Simulation summary

| formula | space group | case | theory | remark | result | measured |
|---|---|---|---|---|---|---|
| CsPbAs | R3m | - | PET-OMAD-S (machine-learned potential) | - | mean atomic volume 36 Å³ per atom | - |
| IrGe | #194 | - | PET-MAD-S 1.6 (machine-learned potential) | - | formation enthalpy -0.3 eV atom⁻¹ | IrGe (Pnma): formation enthalpy -66.21 kJ/mol (direct synthesis calorimetry) |
| Ca2La2Zn2Al | #160 | 4 + 4 superlattice | PBEsol | - | density of electronic states g(E) within roughly 0.4 eV on either side of the Fermi level 0.878 states/eV per atom | - |
| YLuH2ClI3 | P3m1 | 2 + 2 superlattice | MGGAC | - | hole conductivity effective mass (directional harmonic mean) 1.483 m_e | - |
| InAu2Sb | #38 | - | BEEF-vdW | - | formation enthalpy -0.1 eV atom⁻¹ | - |
| Cd3Zn3Se2Te4 | #6 | - | r2SCAN | - | hole conductivity effective mass (directional harmonic mean) 0.233 m_e | - |
| Li2Se2AsPS2 | #6 | 3 + 3 superlattice | PBEsol | - | mean As NN distance 2.199 Å; mean P NN distance 2.071 Å | - |
| cobalt(II) selenide | - | free-standing 2D crystal | r2SCAN | doubtful: it includes the strain energy of another functional's geometry | formation enthalpy -0.1 eV atom⁻¹ | - |
| ordered Hf0.5Zr0.5Ge2 | #12 | 2 + 2 superlattice | r2SCAN | - | mean atomic volume 18 Å³ per atom | - |
| RbAgC2 | #131 | - | PBEsol | - | formation enthalpy 0.4 eV atom⁻¹ | - |
| LaZrScSi | #12 | 2 + 2 superlattice | PBEsol | - | density of electronic states g(E) within roughly 0.4 eV on either side of the Fermi level 1.254 states/eV per atom | - |
| HfNbCS | #187 | - | mBEEF | - | density of electronic states g(E) within roughly 0.4 eV on either side of the Fermi level 0.316 states/eV per atom | - |
| ordered MoSi0.5Ge1.5 | #38 | - | r2SCAN | - | formation enthalpy -0.2 eV atom⁻¹ | - |
| BeMgCdSSe2 | #31 | 2 + 2 superlattice | PBEsol | - | calculated band gap 1.8 eV | - |
| LiBSe2 | #122 | - | MS-PBEl | - | median energy of optical excitations 6.461 eV | - |
| ZrV2Mn | #123 | - | BEEF-vdW | - | density of electronic states g(E) within roughly 0.4 eV on either side of the Fermi level 1.121 states/eV per atom | - |
| CsTmO2 | #166 | - | HSE06 | - | mean atomic volume 18 Å³ per atom | - |
| BSe | - | sheet, two layers, parallel, Se over B | r2SCAN+D3(BJ) | - | ionization potential (IP) 5.6 eV | - |
| TiCo2Pt | #123 | - | PBEsol | - | net spin moment 0.4 Bohr magnetons per atom | - |
| Ir4Rh | #87 | - | PBEsol | - | formation enthalpy 0.0 eV atom⁻¹ | - |
| Mg2ZnCdSSe3 | Cm | 1 + 1 superlattice | HSE06 | - | formation enthalpy -1.1 eV atom⁻¹ | - |
| HfZrO4 | P21 | 2 + 2 superlattice | HSE06 | - | average distance from Hf to its 7 nearest neighbors 2.156 Å; average distance from Zr to its 7 nearest neighbors 2.167 Å | - |
| Ti2CuAl2 | #107 | - | PBEsol | - | mean atomic volume 15 Å³ per atom | - |
| CaIrPtGe2 | P4/nmm | - | SevenNet-0 (machine-learned potential) | - | C44 17.08 GPa; highest Γ-point phonon frequency of the simulation cell 237.2 cm⁻¹; Poisson's ratio νH in the Hill approximation 0.424; longitudinal acoustic velocity (polycrystalline average) 3.738 km s⁻¹; isotropic aggregate VS 1.361 km s⁻¹; Debye temperature derived from elastic moduli 173.1 K | - |